Crystal & Symmetry & Theory & Remark & Calculated bandgap energy [eV] & experiment \\
\hline
BeWN2 & R3m & r2SCAN+rVV10 & - & 1.4 & - \\
monoclinic K$_{2}$Ta$_{2}$WO$_{9}$ & Cm & r2SCAN meta-GGA & - & 2.3 & - \\
DyCrO3 & Pnma & r2SCAN+U & 4f levels left out & 3.0 & optical gap 3.28 eV (from a Tauc plot for a direct gap, at an unstated temperature, by diffuse reflectance, on a powder) \\
orthorhombic indium monoiodide & Cmcm & HSE06 hybrid DFT & - & 1.7 & - \\
cubic Sr$_{2}$AlAsO$_{6}$ & Fm-3m & HSE06 hybrid DFT & - & 3.5 & - \\
monoclinic Sb$_{2}$Se$_{2}$S & P2$_{1}$/m & HSE06 hybrid DFT & - & 0.9 & Sb2Se2S (alloy, Pnma): band gap 1.25 eV (nanostructure, optical absorption) \\
NaGaS2 & C2/c & r2SCAN meta-GGA & - & 3.2 & - \\
rhombohedral Mg$_{2}$ScNbO$_{6}$ & R3 & HSE06 hybrid DFT & - & 5.4 & - \\
monoclinic LiSc(CN$_{2}$)$_{2}$ & C2/m & HSE06 hybrid DFT & - & 3.7 & - \\
orthorhombic boron fluoride oxide & Pca2$_{1}$ & HSE06 hybrid DFT & - & 11.2 & - \\
AgAlCl4 & I-42m & r2SCAN+rVV10 & - & 3.8 & - \\
rhombohedral ordered Sr$_{0.5}$Ca$_{0.5}$SnO$_{3}$ & R3 & DD-r2SCANH with spin-orbit coupling & - & 6.0 & - \\
In2Se2S & Cc & HSE06 hybrid DFT & - & 1.9 & - \\
monoclinic SnGeOF$_{2}$ & C2/m & HSE06 hybrid DFT & - & 3.5 & - \\
monoclinic BePO$_{2}$N & Cc & r2SCAN meta-GGA & - & 6.9 & - \\
hexagonal BaCu$_{2}$Si & P6$_{3}$/mmc & r2SCAN+rVV10 & - & 0.0 & - \\